GGA-PBEsol gives In6CP2 in P-1 a volume per atom of 21.1 Å³/atom.
r²SCAN gives Mg2Pd3AuZn10 in Cm a volume per atom of 15.2 Å³/atom.
r²SCAN predicts that UCuGe in P-6m2 has a volume per atom of 19.8 Å³/atom.
r²SCAN gives Ta3NbSi3 in Cmcm a volume per atom of 15.9 Å³/atom.
r²SCAN predicts that MnAu4Zn3 in P4/mmm (remark: not the ground state) has a volume per atom of 15.9 Å³/atom.
MACE-MPA-0 (machine-learned potential) predicts that TiCoAl in Cmcm has a volume per atom of 13.9 Å³/atom.
HSE gives Cu2Ag2TiTe4 in C2 a volume per atom of 26.8 Å³/atom.
HSE06+D3 gives Cu2TeCl6 in R-3 a volume per atom of 25.3 Å³/atom.
PET-OMat-S (machine-learned potential) predicts that K2MoCl4Br2 in C2/m has a volume per atom of 30.4 Å³/atom.
GGA-PBEsol gives Y3ScAl2In2N8 in P2/m a volume per atom of 12.1 Å³/atom.
MACE-MPA-0 (machine-learned potential) predicts that D019 Fe3Ga in P63/mmc has a volume per atom of 12.2 Å³/atom. In experiments on Fe3Ga (Pm-3m), the volume is 12.67 Å³/atom (diffraction).
r2SCAN+D3(BJ) gives MgZn2N2 in P-3m1 a volume per atom of 10.7 Å³/atom.
r2SCAN+D3(BJ) predicts that LaC8 in P6/mmm has a volume per atom of 11.2 Å³/atom.
PET-OMat-S (machine-learned potential) gives MgPbS2 in C2/m a volume per atom of 22.5 Å³/atom.
r²SCAN predicts that SnCSi8 in Cm has a volume per atom of 18.9 Å³/atom.
PET-OMat-S (machine-learned potential) gives IrCo2Al4 in R-3m a volume per atom of 13.7 Å³/atom.
SevenNet-0 (machine-learned potential) gives TiVO4 in Pmma a volume per atom of 11.6 Å³/atom.
GGA-PBEsol gives CoRhSb4 in Pc a volume per atom of 20.6 Å³/atom.
MEAM (force field) predicts that Ca5Mg in P4/mmm has a volume per atom of 39.1 Å³/atom.
r²SCAN predicts that La3GaAl4O12 in Cm has a volume per atom of 13.2 Å³/atom.
CHGNet 0.3.0 (machine-learned potential) gives ScGaN2 in Cm a volume per atom of 12.7 Å³/atom.
PET-OMat-S (machine-learned potential) gives CaSn4Se6 in Cmm2 a volume per atom of 28.3 Å³/atom.
BEEF-vdW predicts that In4Au8Bi3Sb in Fmm2 has a volume per atom of 25.9 Å³/atom.
GGA-PBEsol gives Ti2Ni3Cu3 in R32 a volume per atom of 12.0 Å³/atom.
GGA-PBEsol gives LuCrO4 in I41/amd a volume per atom of 12.5 Å³/atom. In experiments on it, the volume is 12.71 Å³/atom (diffraction).
r²SCAN predicts that epsilon-Ag3Sn in Pmmn has a volume per atom of 18.8 Å³/atom. Experiment gives it a volume of 18.49 Å³/atom (diffraction).
rev-vdW-DF2 gives TaW2S4Se2 in Cm a volume per atom of 19.2 Å³/atom.
GGA-PBEsol predicts that SrZrO3 in Pmc21 has a volume per atom of 13.8 Å³/atom. In the lab, SrZrO3 (Pnma) shows a volume of 13.79 Å³/atom (diffraction).
GFN1-xTB (tight binding) gives In4NPAs2 in Pmm2 a volume per atom of 24.1 Å³/atom.
r2SCAN+rVV10 gives CsLiSeO4 in F-43m a volume per atom of 18.9 Å³/atom.
PET-OMat-S (machine-learned potential) gives Ni2AgSn in Ama2 a volume per atom of 14.9 Å³/atom.
PET-OMat-S (machine-learned potential) predicts that YIrBi in P-62m has a volume per atom of 22.7 Å³/atom.